triclinic Pb7S6Se2Sn (P-1), neutral vacancy on the Pb sublattice (V_Pb) (next to 3 S and 3 Se), periodic cell with 32 atoms by WC -> theoretical largest gap near EF 0.512 eV, theoretical energy of the lowest unoccupied state relative to the highest occupied state 0.512 eV
rhombohedral Br3KSr (R-3), Se on the Br site (Se_Br), 4.17% Se substitution by r2SCANh -> theoretical largest gap near EF 3.104 eV, theoretical energy of the lowest unoccupied state relative to the highest occupied state 1.859 eV, net spin magnetic moment per cell 1 μB, maximum site-projected spin moment 0.521 μB
rhombohedral O3SbTl (R-3), F on the O site (F_O), 1 out of 18 by HSE06 (remark: doubtful: it relaxed to a cell whose proportions differ from the given one's by over 8%) -> theoretical largest gap near EF 1.644 eV, theoretical energy of the lowest unoccupied state relative to the highest occupied state 1.424 eV, net spin magnetic moment per cell 1 μB, maximum site-projected spin moment 0.157 μB
trigonal S2Se2SnTi (P3m1) by HSE06+D3(BJ) -> theoretical largest gap near EF 0.803 eV, theoretical energy of the lowest unoccupied state relative to the highest occupied state 0.803 eV
orthorhombic AlInN6Sc4 (Pmm2) by HSE06 -> theoretical largest gap near EF 1.674 eV, theoretical energy of the lowest unoccupied state relative to the highest occupied state 1.674 eV
orthorhombic CuO3Si (Pmma), Sc on the Cu site (Sc_Cu), 25% Sc substitution by r2SCAN+D3(BJ) (remark: not the ground state; doubtful) -> theoretical largest gap near EF 1.243 eV; vs observed: undoped CuO3Si (dehydrated dioptase, R-3): band gap 3.52 eV (powder, 300 K, UV-VIS reflectance)
cristobalite-type NOP (I212121), Si on the P site (Si_P), 1 out of 12 by PBE0 (remark: doubtful: the cell isn't fully relaxed) -> theoretical largest gap near EF 5.519 eV, theoretical energy of the lowest unoccupied state relative to the highest occupied state 2.163 eV, net spin magnetic moment per cell 1 μB, maximum site-projected spin moment 0.360 μB
In2Al2P3As (P3m1), Si substituting for Al (next to 1 As and 3 P), 1 in 8 by HSE06 (remark: doubtful) -> theoretical largest gap near EF 0.670 eV, net spin magnetic moment per cell 0.500 μB, maximum site-projected spin moment 0.075 μB
Mg3Cd5Se8 (Pm) by MN15-L -> theoretical largest gap near EF 1.917 eV, theoretical energy of the lowest unoccupied state relative to the highest occupied state 1.917 eV
cubic perovskite KO3Ta by DD-r2SCANH -> theoretical largest gap near EF 4.191 eV, theoretical energy of the lowest unoccupied state relative to the highest occupied state 4.191 eV; vs observed: band gap 3.57 eV (cubic perovskite, electroreflectance)
tetragonal Cd2HgS2Se (I-4m2), As on the S site (As_S), 1 out of 10 by HSE06 -> theoretical largest gap near EF 0.746 eV, theoretical energy of the lowest unoccupied state relative to the highest occupied state 0.000 eV, maximum site-projected spin moment 0.206 μB
Sr2SnO4 (strontium orthostannate) (P4_2/ncm), Sn-site Re, 1 of 4 replaced by HSEsol (remark: doubtful) -> theoretical largest gap near EF 2.290 eV; vs observed: undoped Sr2SnO4 (Cmce): optical gap 4.6 eV (roughly, at an unstated temperature, by optical absorption)
triclinic BaCrF8Sr2 (P-1) by HLE16 (remark: doubtful) -> theoretical largest gap near EF 3.644 eV
trigonal Ag3C6CdN6Rb (P312), neutral Li interstitial defect (Li_i), periodic cell with 34 atoms by HSE06 (remark: doubtful: the run may have ended in a false, metastable or unconverged electronic or spin state) -> theoretical largest gap near EF 3.227 eV
Cd5ZnS2Se4 (Cm), As substituting for Se (site 3 of 4), 1 in 12 by HSE06 -> theoretical largest gap near EF 1.245 eV, theoretical energy of the lowest unoccupied state relative to the highest occupied state 0.000 eV
α-CdO4U, Ag on the Cd site (Ag_Cd), 1 out of 4 by RS-DDH (remark: doubtful) -> theoretical largest gap near EF 1.826 eV